| formula | symmetry | case | observed | method | remark | ΔHf [eV/atom] |
|---|---|---|---|---|---|---|
| Li4SrCS | #187 | - | - | LAK | doubtful: it includes the strain energy of another functional's geometry | -0.21 |
| SnGe4Si7 | #8 | - | - | r2SCAN meta-GGA | - | 0.06 |
| PdPt5GeSi5 | #25 | - | - | WC | doubtful: it includes the strain energy of another functional's geometry | -0.58 |
| YLuAl2O6 | P-3m1 | - | - | PW91 | doubtful: it includes the strain energy of another functional's geometry | -3.28 |
| SnCSi2O8 | Imm2 | - | - | GGA-PBEsol | - | -1.81 |
| MnCoPtNi | #47 | - | - | DFT-LDA | doubtful | -0.08 |
| GaAlO3 | #161 | - | - | r2SCAN meta-GGA | - | -2.68 |
| β-TaNO | - | - | - | GGA-PBE | - | -2.07 |
| Ta3VC2N2 | P3m1 | - | - | GGA-PBEsol | - | -0.79 |
| HfWN2 | #156 | - | - | LAK | doubtful: it includes the strain energy of another functional's geometry | -0.65 |
| BiAl3O6 | Cm | - | - | MACE-MPA-0 (machine-learned potential) | - | -2.51 |
| willemite-II silicon nitride | #220 | - | Si3N4 (P63): formation enthalpy -828 kJ/mol (powder, 298.15 K, fluorine combustion calorimetry) | PBE+D3(BJ) | doubtful: it includes the strain energy of another functional's geometry | -1.14 |
| SnSi3Ge4 | P-43m | - | - | r2SCAN meta-GGA | - | 0.07 |
| MgGa5 | P-6m2 | - | - | PET-MAD-S 1.6 (machine-learned potential) | doubtful: it relaxed to a cell whose proportions differ from the given one's by over 8% | 0.08 |
| ordered Sn0.5Si0.5C | #156 | ordered, space group P3m1, 38% unlike pairs | - | PET-OMat-S (machine-learned potential) | - | 0.41 |
| ordered TaS0.5Se1.5 | #156 | - | - | PBE+D3(BJ) | - | -0.91 |